crystal  symmetry  system  method  average volume per atom [A^3/atom]  measured
NW  #194  under biaxial strain of +1.5% in the (0001) plane  DFT-PBE  10.5  unstrained NW (P-6m2): volume = 10.23 Å³/atom (diffraction)
PtS4Sn  #156  -  PBE+D3(BJ)  20.5  -
Cd3Se4Zn  #215  -  DFT-PBEsol  26.6  -
HfO4Zr  #115  under biaxial strain of -1% in the (001) plane  RPBE  11.6  -
AlAs6Ga5  #156  -  DFT-PBE  23.9  -
CoCu  #187  -  MACE-MPA-0 (machine-learned potential)  11.4  -
Co3Ni2Si10  #71  under biaxial strain of -1.5% in the (001) plane  DFT-PBEsol  12.4  -
SiSn  #156  under biaxial strain of -1% in the (0001) plane  DFT (LDA)  25.4  -